1. NbS$_4$Ti (P$\bar{1}$): r²SCAN+D3(BJ) density 3.898 g/cm³, mean distance to the nearest neighbour 2.432 Å, mean distance from Ti to its 6 nearest neighbours 2.427 Å
2. Co$_2$MnPb$_3$ (Cmmm): DFT (r2SCAN) density 10.53 g/cm³, mean distance to the nearest neighbour 2.788 Å, lattice constant a 5.548 Å, lattice constant b 9.519 Å, lattice constant c 4.747 Å, mean distance from the Pb site to its 6 nearest neighbours 2.826 Å
3. BaTiF6 (Cmme): hybrid DFT (HSE06) density 4.451 g/cm³, mean distance to the nearest neighbour 2.033 Å, lattice constant a 7.505 Å, lattice constant b 11.00 Å, lattice constant c 5.407 Å, mean distance from the Ti site to its 8 nearest neighbours 2.026 Å
4. MgLu2HfO6 (R-3): DFT (r2SCAN) density 8.691 g/cm³, mean distance to the nearest neighbour 2.099 Å, lattice constant a 5.544 Å, lattice constant c 13.97 Å, mean distance from the Lu site to its 3 nearest neighbours 2.177 Å
5. YHf2TaO8 (I-4m2): DFT (r2SCAN) density 7.730 g/cm³, mean distance to the nearest neighbour 1.963 Å, lattice constant a 6.953 Å, lattice constant c 6.708 Å, mean distance from the Hf site to its 4 nearest neighbours 1.933 Å
6. Al$_4$Bi$_3$Sb (P$\bar{4}$3m): DFT (r2SCAN) density 5.643 g/cm³, mean distance to the nearest neighbour 2.717 Å, lattice constant a 6.317 Å, mean distance from the Al site to its 4 nearest neighbours 2.735 Å
7. Cu$_2$InMg$_3$ (P4/mmm), +0.75% biaxial strain in the (001) plane: DFT (r2SCAN) density 4.886 g/cm³, mean distance to the nearest neighbour 2.775 Å, shortest distance from In to its first shell of neighbours 3.121 Å
8. Au$_2$GeS$_3$TeZn (Cm): DFT (r2SCAN) density 6.675 g/cm³, mean distance to the nearest neighbour 2.346 Å, lattice constant a 8.020 Å, lattice constant b 7.671 Å, β of the conventional cell 123.1 °, mean distance from the Au site to its 5 nearest neighbours 2.743 Å
9. Pb2Sn2SeSTe2 (P2/m): DFT (r2SCAN) density 6.999 g/cm³, mean distance to the nearest neighbour 3.051 Å, lattice constant a 7.610 Å, lattice constant b 4.409 Å, lattice constant c 7.632 Å, β of the conventional cell 109.4 °
10. HfPd$_6$TiZn$_4$ (I4/mmm): DFT (r2SCAN) density 10.53 g/cm³, mean distance to the nearest neighbour 2.661 Å, lattice constant a 4.166 Å, lattice constant c 20.46 Å, mean distance from Ti to its 12 nearest neighbours 2.858 Å, mean distance from Hf to its 12 nearest neighbours 2.858 Å
11. InFeBr6 (P-1): hybrid DFT (HSE06) density 4.790 g/cm³, mean distance to the nearest neighbour 2.575 Å, lattice constant a 6.616 Å, lattice constant b 6.616 Å, lattice constant c 7.066 Å, mean distance from the Br site to its 2 nearest neighbours 2.633 Å
12. CdCs$_2$P$_2$Rb$_2$ (R$\bar{3}$m): DFT (r2SCAN) density 3.348 g/cm³, mean distance to the nearest neighbour 3.079 Å, lattice constant a 6.029 Å, lattice constant c 28.89 Å, mean distance from the Rb site to its 9 nearest neighbours 3.823 Å
13. N$_6$Sc$_5$Y (P$\bar{3}$m1): DFT (r2SCAN) density 4.592 g/cm³, mean distance to the nearest neighbour 2.281 Å, lattice constant a 3.236 Å, lattice constant c 15.86 Å, mean distance from the Y site to its 6 nearest neighbours 2.369 Å
14. CdMgO$_4$V (Cm): hybrid DFT (HSE06) density 4.879 g/cm³, mean distance to the nearest neighbour 1.925 Å, lattice constant a 11.57 Å, lattice constant b 3.169 Å, lattice constant c 5.070 Å, β of the conventional cell 112.8 °
15. BNbO$_4$ (I4$_1$/amd): DFT (r2SCAN) density 5.224 g/cm³, mean distance to the nearest neighbour 1.566 Å, lattice constant a 6.235 Å, lattice constant c 5.485 Å, mean distance from the Nb site to its 8 nearest neighbours 2.074 Å [measured: density 5.27 g/cm³ (zircon type, X-ray density), a = 6.214, c = 5.476 Å (diffraction)]
16. CaNi$_4$P$_2$Si (P4/mmm): DFT (r2SCAN) density 5.678 g/cm³, mean distance to the nearest neighbour 2.337 Å, lattice constant a 3.843 Å, lattice constant c 7.226 Å, mean distance from the Si site to its 8 nearest neighbours 2.320 Å
17. F$_6$SnZr (Fm$\bar{3}$m): hybrid DFT (HSE06) density 3.103 g/cm³, mean distance to the nearest neighbour 2.065 Å, lattice constant a 8.851 Å, mean distance from the Zr site to its 6 nearest neighbours 2.015 Å [measured: F6SnZr (phase not stated): density 4.21 g/cm³ (298 K)]
18. Cd$_2$O$_4$SnZn (Imma): DFT (r2SCAN) density 7.345 g/cm³, mean distance to the nearest neighbour 2.172 Å, lattice constant a 6.766 Å, lattice constant b 6.778 Å, lattice constant c 9.325 Å, mean distance from the Sn site to its 6 nearest neighbours 2.445 Å
19. Fe3RuGa12 (Amm2): hybrid DFT (HSE06) density 7.179 g/cm³, mean distance to the nearest neighbour 2.367 Å, lattice constant a 6.524 Å, lattice constant b 8.861 Å, lattice constant c 8.845 Å, mean distance from Fe to its 9 nearest neighbours 2.456 Å
20. V10CrMo (C2/m, No. 12): DFT (r2SCAN) density 6.857 g/cm³, mean distance to the nearest neighbour 2.553 Å, lattice constant a 8.372 Å, lattice constant b 5.958 Å, lattice constant c 6.716 Å, β of the conventional cell 108.2 °
21. In$_4$O$_8$Si (C2/m): DFT (r2SCAN) density 6.063 g/cm³, mean distance to the nearest neighbour 1.963 Å, lattice constant b 3.185 Å, lattice constant c 10.08 Å, β of the conventional cell 127.4 °, mean distance from the Si site to its 6 nearest neighbours 1.883 Å
22. La6BiPSe4 (C2/m): DFT (r2SCAN) density 6.461 g/cm³, mean distance to the nearest neighbour 3.054 Å, lattice constant a 22.62 Å, lattice constant b 4.373 Å, lattice constant c 7.656 Å, β of the conventional cell 109.5 °
23. O$_4$PV (I4$_1$/amd): DFT (r2SCAN) density 4.121 g/cm³, mean distance to the nearest neighbour 1.627 Å, lattice constant a 6.392 Å, lattice constant c 5.756 Å, mean distance from the P site to its 8 nearest neighbours 2.281 Å
24. Ba3SrTaNbO9 (P3m1): DFT (r2SCAN) density 6.510 g/cm³, mean distance to the nearest neighbour 2.173 Å, lattice constant a 5.961 Å, lattice constant c 7.605 Å, mean distance from Ta to its 6 nearest neighbours 2.012 Å, mean distance from Nb to its 6 nearest neighbours 2.021 Å